## Pt5Fe3 (space group No. 6)
EAM (force field) results
remark: without LO-TO splitting
highest optical phonon frequency at Γ: 255 1/cm

## NiPS3, 2D sheet, in-plane strain: +4.5%, biaxial
optB88-vdW results
remark: doubtful; without LO-TO splitting
highest optical phonon frequency at Γ: 496 1/cm

## TaN (space group No. 194), (0001)-plane biaxial strain: -1.5%
DFT (PBEsol) results
remark: without LO-TO splitting
highest optical phonon frequency at Γ: 592 1/cm

## SnTh (space group No. 221)
DFT (PBEsol) results
remark: without LO-TO splitting
highest optical phonon frequency at Γ: 117 1/cm

## Sr2CP2Cl2 (space group No. 12), -3% equibiaxial strain in (001), other strain components zero
DFT (PBE) results
remark: without LO-TO splitting
highest optical phonon frequency at Γ: 1296 1/cm

## cubic TiPbO3 (space group No. 221)
SevenNet-0 (machine-learned potential) results
remark: without LO-TO splitting
highest optical phonon frequency at Γ: 449 1/cm
experiment: TiPbO3 (tetragonal perovskite, P4mm): highest zone-centre phonon = 626.8 cm⁻¹ (ceramic, 300 K, unpolarised Raman)

## PbSi2C3 (space group P3m1)
DFT (PBEsol) results
remark: without LO-TO splitting
highest optical phonon frequency at Γ: 866 1/cm

## In3GaN4 (space group R3m)
DFT (PBEsol) results
remark: without LO-TO splitting
highest optical phonon frequency at Γ: 652 1/cm

## Y3Pt4 (space group R-3)
PET-OMat-S (machine-learned potential) results
remark: without LO-TO splitting
highest optical phonon frequency at Γ: 180 1/cm

## InSb-I, under uniaxial strain of +1% in the [001] direction
PBE+D3(BJ) results
remark: without LO-TO splitting
highest optical phonon frequency at Γ: 173 1/cm
experiment: unstrained InSb (zincblende, F-43m): highest zone-centre phonon = 179.6 cm⁻¹ (300 K, polarized micro-Raman)

## ordered Al0.75Ga0.25N (space group No. 221), pressure: 9 GPa
PET-OMat-S (machine-learned potential) results
remark: without LO-TO splitting
highest optical phonon frequency at Γ: 693 1/cm

## ordered Cd0.2Hg0.8Te (space group No. 44)
Stillinger-Weber (force field) results
remark: without LO-TO splitting
highest optical phonon frequency at Γ: 192 1/cm
experiment: Cd0.2Hg0.8Te (alloy, F-43m): highest zone-centre phonon = 154.2 cm⁻¹ (film, 30 K, far-infrared reflectivity)

## SnCaO3 (space group No. 148), under uniaxial strain of -0.5% in the [0001] direction
DFT (PBEsol) results
remark: without LO-TO splitting
highest optical phonon frequency at Γ: 602 1/cm

## cubic PbRbI3 (space group No. 221)
PET-MAD-S 1.6 (machine-learned potential) results
remark: without LO-TO splitting
highest optical phonon frequency at Γ: 85 1/cm

## KI (space group No. 194)
MACE-MPA-0 (machine-learned potential) results
remark: without LO-TO splitting
highest optical phonon frequency at Γ: 129 1/cm
experiment: KI (Fm-3m): highest zone-centre phonon = 101 cm⁻¹ (film, far-infrared transmission)

## ordered Ge0.25Si0.75 (space group No. 115), (100)-plane biaxial strain: +3%
DFT (PBE) results
remark: without LO-TO splitting
highest optical phonon frequency at Γ: 463 1/cm
experiment: Ge0.25Si0.75 (diamond-type random alloy, Fd-3m): highest zone-centre phonon = 502 cm⁻¹ (film, 300 K, Raman scattering)